Calculated properties

rSCAN gives SbO2F (space group P4/mmm) a density of states within about 0.2 eV of the Fermi level of 0.092 states/eV per atom. LDA gives S2 Se1 (space group C2, #5) ((010) biaxial strain, ε = +1%) a volume of 21 Å³ per atom. PBE predicts that a two-dimensional crystal of Sb1 Te2 has a work function of 5.1 eV. PBE+U predicts that Co6 Eu1 Sn6 (space group P6/mmm, #191) has a volume of 17 Å³ per atom. HSE06@PBE gives Y3AlO6 (space group Cm) (-1.2% biaxial strain in the (001) plane) a calculated smallest direct gap of 5.711 eV. PBE+D3(BJ) predicts that Bi1 Sc1 Se2 Te1 (space group R3m, #160) (same cell size and shape as BiGaSe$_{2}$Te) has a mean distance to the nearest neighbour of 2.812 Å and a mean distance from the Sc site to its 6 nearest neighbours of 2.817 Å. r2SCAN predicts that Al1 B4 Ga1 Mn4 (space group C2/m, #12) has a magnetic moment of 0.9 μB per atom. PBE predicts that Mg3 O4 Zn1 (space group Pm$\bar{3}$m, #221) has an energy relative to the R-3m structure of -2.99 meV/atom. PBE predicts that Al5 Ga1 N6 (space group Pm, #6) (remark: doubtful) has an electron effective mass of 0.38 electron masses. PBEsol gives a sheet of W2SeS3 a formation energy of -0.9 eV per atom. PET-OMAD-S (machine-learned potential) predicts that O5 V2 (space group Pmmn, #59) (-1% strain applied along the [100] axis) (remark: doubtful: it relaxed to a cell whose proportions differ from the given one's by over 8%) has a volume of 13 Å³ per atom. In experiments on unstrained O5 V2 (Pmmn), the volume is 12.91 Å³/atom (diffraction). LAK predicts that Ge1 Hf3 O8 (space group Cmmm, #65) (pressurized to 12 GPa) has an electron effective mass of 0.76 electron masses.